First-principles data

Formula & Symmetry & Case & Functional & Remark & Result & experiment \\
\hline
AgTe3 & Im-3m & -0.75% uniaxial strain along [111] & GGA-PBE & doubtful & DOS within ~0.2 eV of E_F 0.415 states/eV per atom; average electron speed at the Fermi level 8.091 10⁵ m/s & - \\
CoMgGeO4 & Imma, No. 74 & - & GGA-PBEsol & - & cell volume per atom 10.3 A^3/atom & - \\
ordered PbSe0.5Te0.5 & C2/m, No. 12 & R-3m ordering & PBE0 & - & calculated band gap 1.43 eV & PbSe0.5Te0.5 (alloy, Fm-3m): band gap = 0.3 eV (300 K, optical gap) \\
ordered GeHf0.5Ti0.5O3 & Pmm2, No. 25 & - & r²SCAN & - & calculated smallest direct gap 2.468 eV & - \\
MnPdSb & I-4m2, No. 119 & - & GGA-PBE & not the ground state & magnetization M 0.00 μB/atom & MnPdSb (C1b, F-43m): saturation moment per atom = 1.32 μB \\
Ba2YNbO6 & Fm-3m & - & GGA-PBE & - & calculated smallest direct gap 3.001 eV & band gap = 3.8 eV (powder, diffuse reflectance) \\
Co2Nb & Fd-3m, No. 227 & - & PET-OMat-S (machine-learned potential) & - & heat of formation -0.15 eV per atom & formation enthalpy = -13.7 kcal/mol, or -0.198 eV/atom (298 K) \\
CsCl-type RuSi & - & - & r²SCAN & without LO-TO splitting & ω_max(Γ) 237 cm-1 & - \\
MgZnO2 & P3m1 & - & GGA-PBEsol & - & mass per unit volume 4.269 g/cm^3; average nearest-neighbor distance 1.972 Å; unit cell dimension a 3.265 Å; c-axis lattice parameter 5.125 Å; shortest interatomic distance involving Zn 1.979 Å & - \\
AlTi4Si3 & Pm, No. 6 & -1.6% isotropic strain within the (010) plane & LAK & - & calculated band gap 0.00 eV & - \\
Mn2CoPd & P4/mmm & - & GGA-PBE & - & calculated band gap 0.00 eV & - \\
AlB2-type Ni2Th & - & - & GGA-PBEsol & - & heat of formation -0.41 eV per atom & - \\
CoMoSi & P-62m, No. 189 & +1.5% strain along [11-20], no Poisson relaxation & WC & - & DOS within ~0.2 eV of E_F 1.116 states/eV per atom & - \\
GeF2 & P212121 & +0.5% biaxial strain in the (100) plane & HSE06@PBE & - & calculated band gap 5.16 eV & - \\
Ba3Lu2S6 & I4/mmm & - & PET-OMAD-S (machine-learned potential) & without LO-TO splitting & ω_max(Γ) 349 cm-1 & - \\
ordered Zr0.5Ti0.5O2 & Cm, No. 8 & - & LDA & doubtful & electron effective mass m* 3.53 m0 & - \\
Sn4PbTe5 & I4/mmm, No. 139 & +1% isotropic strain within the (100) plane & rSCAN & - & cell volume per atom 33.4 A^3/atom & - \\
ordered CdS0.25Se0.75 & Cm, No. 8 & - & PET-MAD-S 1.6 (machine-learned potential) & - & heat of formation -0.78 eV per atom & - \\
Hf2SrSnO6 & Pmm2, No. 25 & - & GGA-PBEsol & - & electron effective mass m* 1.31 m0 & - \\
Zn3Cs2N2S & P6/mmm, No. 191 & - & GGA-PBE & - & calculated smallest direct gap 0.301 eV & - \\
GeSc2SeTe3 & Imm2, No. 44 & - & GGA-PBEsol & - & cell volume per atom 26.8 A^3/atom & - \\
WMoS2Te2 & - & sheet, +3% biaxial strain in its plane & LDA & - & valence band maximum below the vacuum level 5.36 eV & - \\
TiO2 & P3221 & - & r²SCAN & - & cell volume per atom 19.8 A^3/atom & TiO2 (P42/mnm): volume = 10.40 Å³/atom (diffraction) \\
ordered HgSe0.2Te0.8 & Imm2, No. 44 & - & GGA-PBEsol & - & heat of formation -0.15 eV per atom & - \\
ordered AlTe0.25Se0.5S0.25 & P3m1, No. 156 & shear strain of +2.25% between the [1-100] and [0001] directions & PET-OMAD-S+D3(BJ) (machine-learned potential) & - & lowest zone-centre optic mode frequency (negative when imaginary) 13.00 cm-1 & - \\
WTaHfC & P-6m2, No. 187 & - & GGA-PBEsol & - & heat of formation -0.19 eV per atom & - \\
ordered CdSe0.5Te0.5 & R3m, No. 160 & +2% isotropic strain within the (0001) plane & bond-order (force field) & - & elastic strain energy 6.183 meV/atom; mean in-plane normal stress in the tension-positive convention 1.582 GPa & - \\
Cr4InAuSe8 & F-43m, No. 216 & - & MACE-MPA-0 (machine-learned potential) & - & cell volume per atom 22.6 A^3/atom & - \\
GeTiO4 & F-43m, No. 216 & same cell size and shape as GeSiO4 & HSE06 & - & calculated band gap 7.01 eV & - \\
GeBiSbTe4 & - & nanosheet, +1% in-plane biaxial strain & HSE06 & doubtful & electron affinity χ 4.49 eV & - \\
3C-SiC & - & - & PBE+D3(BJ) & - & relative energy E_rel vs. the P63mc (form 1) polymorph -0.94 meV/atom & - \\
NaSbF4 & R-3m & - & rev-vdW-DF2 & doubtful: it includes the strain energy of another functional's geometry & heat of formation -2.42 eV per atom & - \\